half-Heusler yttrium platinum antimonide, (110) slab, slab thickness = 13.8 Å | LDA | E_vac − E_F: 3.85 eV
gallium(III) phosphide in No. 166, (0001) slab, slab thickness = 19.3 Å | LDA | E_vac − E_F: 4.60 eV; vs lab value: GaP (F-43m): work function = 4.8 eV
HfZrSi2 in P21/c, (010) surface, 13.8 Å film | PBEsol | E_vac − E_F: 2.78 eV
ordered W0.5Mo0.5 in No. 74, (010) slab, slab thickness = 6.7 Å | LDA | E_vac − E_F: 4.71 eV
carbon in No. 166, two-dimensional crystal, 3-layer slab | LDA | E_vac − E_F: 4.53 eV; vs lab value: C (graphene, P63/mmc): work function = 4.31 eV (monolayer, film, 300 K, scanning Kelvin probe microscopy with gold-calibrated tip)
Cr3Te2Se in No. 187, (11-20) slab, slab thickness = 3.8 Å | PBE | E_vac − E_F: 4.17 eV
ordered W0.8Mo0.2 in No. 12, (110) slab, slab thickness = 4.2 Å | PBE | E_vac − E_F: 4.44 eV
B82-Zr2Al, (11-20) slab, slab thickness = 4.9 Å | PBEsol | E_vac − E_F: 3.91 eV
copper thallium selenide (Cu2TlSe2) in No. 139, (100) slab, slab thickness = 5.7 Å | r2SCAN | E_vac − E_F: 5.29 eV
VTiCN in R3m, (11-20) surface, 8.8 Å film | LDA | E_vac − E_F: 4.09 eV
HfO2, (100) film, about 7 Å thick, with S for the outermost O | r2SCAN | E_vac − E_F: 4.15 eV
TaSe2 in P63/mmc, sheet, 1 layer | PBE+D3(BJ) | E_vac − E_F: 5.36 eV; vs lab value: TaSe2 (P63/mmc): work function = 5.5 eV (film, 4 layers, in-situ ultraviolet photoemission)
GST-124 in No. 166, (10-11) slab, slab thickness = 11.0 Å | PBE | E_vac − E_F: 4.34 eV
intermetallic MoFe in No. 67, (010) slab, slab thickness = 4.2 Å | PBE | E_vac − E_F: 4.51 eV
CrSi2 in I4/mmm, (110) surface, 6.5 Å film | PBE (remark: doubtful) | E_vac − E_F: 4.26 eV; vs lab value: CrSi2 (P6222): work function = 3.78 eV
1T-platinum(IV) selenide, two-dimensional crystal, 3-layer slab | PBE+D3(BJ) | E_vac − E_F: 4.66 eV
MnP-type NiSi in Pnma, (100) surface, 10.4 Å film | PBE | E_vac − E_F: 4.84 eV; vs lab value: NiSi (Pnma): work function = 4.84 eV
ordered TaAs0.5P0.5, (11-20) surface slab, thickness ≈ 10 Å, Bi substituted for the outermost As | r2SCAN+SOC | E_vac − E_F: 4.12 eV
fcc gold, (110) slab, slab thickness = 22.9 Å | r2SCAN | E_vac − E_F: 5.00 eV; vs lab value: work function = 5.2 eV (fcc, single crystal, (110) face)
ZrTe2 in P-3m1, sheet, 1 layer | rSCAN | E_vac − E_F: 4.99 eV
FeNiS4 in P2/m, (110) surface, 5.4 Å film | LDA (remark: doubtful) | E_vac − E_F: 5.13 eV
hexagonal molybdenum monophosphide, (11-20) slab, slab thickness = 8.0 Å | PBEsol | E_vac − E_F: 4.60 eV
3R-NbSe2 in R3m, sheet, 1 layer | PBEsol | E_vac − E_F: 5.56 eV; vs lab value: NbSe2 (P63/mmc): work function = 5.9 eV
ThSb2 in P4/nmm, (100) surface, 6.5 Å film | rev-vdW-DF2 | E_vac − E_F: 4.24 eV
intermetallic Na2Zn in No. 140, (101) slab, slab thickness = 6.7 Å | PBE+D3(BJ) | E_vac − E_F: 2.94 eV
cobalt palladium silicide (CoPdSi2) in No. 4, (100) slab, slab thickness = 4.6 Å | r2SCAN | E_vac − E_F: 4.73 eV
HfSSe, Cl substituting for Se (site 1 of 3) in a sheet, 1 in 9 | PBE (remark: doubtful) | E_vac − E_F: 5.00 eV
intermetallic PtNi2 in No. 10, (001) slab, slab thickness = 6.3 Å | vdW-DF-cx | E_vac − E_F: 5.36 eV
TiCoNiAl in P4mm, (110) surface, 8.3 Å film | r2SCAN | E_vac − E_F: 4.44 eV
TiSn2SSe5 in No. 8, two-dimensional crystal, 1-layer slab | PBE+D3(BJ) (remark: doubtful) | E_vac − E_F: 5.58 eV
intermetallic VNi2, (001) surface slab, thickness ≈ 8 Å | LDA | E_vac − E_F: 5.24 eV
YPbPS, (110) film, about 12 Å thick (on the ordered crystal's own axes), with Sc for the outermost Y | revPBE | E_vac − E_F: 3.63 eV